Computed values

compound; symmetry; system; method; remark; result; lab value
CrP; I4₁md, #109; using the VP cell parameters; SOGGA11; -; net magnetic moment μ 0.3 μ_B/atom; -
C₉H₅F₃MoO₃; P1, #1; pressurized to 8 GPa; rVV10; without LO-TO splitting; highest phonon wavenumber at q = 0 (without LO–TO splitting) 3283 cm^-1; C9H5F3MoO3 (P1) at ambient pressure: highest zone-centre phonon 3126 cm⁻¹ (ATR infrared spectroscopy)
KNa4Cl5; Immm; -; hybrid DFT (HSE06); -; "a-axis lattice constant 4.069 Å; unit-cell parameter b 5.879 Å; lattice parameter c 20.54 Å; crystal density 2.084 g/cm^3; average nearest-neighbor distance ⟨dNN⟩ 2.830 Å"; -
Sn₂TiSSe₅; P3m1, #156; using the HfSn₂SSe₅ cell parameters; r²SCAN+rVV10; -; mh* (harmonic average over directions) 0.931 mₑ; -
Mn₄MgCaO₁₀; Amm2, #38; -; DFT (PBEsol); not the ground state; net magnetic moment μ 0.7 μ_B/atom; -
BaNi2Sb2; I4/mmm; -; hybrid DFT (HSE06); doubtful: it includes the strain energy of another functional's geometry; E_f -0.6 eV atom⁻¹; -
NiZrSi₃; Cmmm, #65; pressurized to 3 GPa; hybrid DFT (HSE06); -; calculated E_gap 0.0 eV; -
C₈H₈I₄; P2₁/c, #14; uniaxial [010] strain of +1%; rVV10; -; mean atomic volume 15 Å³ per atom; -
ZnCu₂Si₂; C2/m, #12; -2% biaxial strain parallel to (001); hybrid DFT (HSE06); -; "average DOS within approximately ±0.2 eV of the Fermi level 0.221 states/eV per atom; average in-plane stress (tensile positive) -3.701 GPa"; -
Cu₈CaBaAs₄; C2/m, #12; -; DFT (PBEsol); -; mean atomic volume 17 Å³ per atom; -
YCoZn4; F-43m; at 10 GPa; PBE0; -; calculated lowest direct bandgap 1.351 eV; -
RhFeBaO₆; P312, #149; pressurized to 4.5 GPa; DFT-LDA; -; mean atomic volume 13 Å³ per atom; -
IrCo2Cu2Al; Imm2; -; DFT (r2SCAN); -; "average DOS within approximately ±0.2 eV of the Fermi level 0.733 states/eV per atom; spin polarization near EF -50.23 %; max. atomic spin moment ms 1.820 Bohr magnetons"; -
CuCaO₂; Cmmm, #65; -; PBEsol+DMFT; -; "largest lasting magnetic moment of any d shell in the paramagnetic regime 0.775 Bohr magnetons; largest instantaneous d-shell moment m_inst 0.913 Bohr magnetons"; -
BaYFe2O5; P4/mmm; -; DFT (PBEsol); -; E_f -2.3 eV atom⁻¹; -
Rh2Al3; P-3m1; -; DFT (r2SCAN); -; mean atomic volume 15 Å³ per atom; -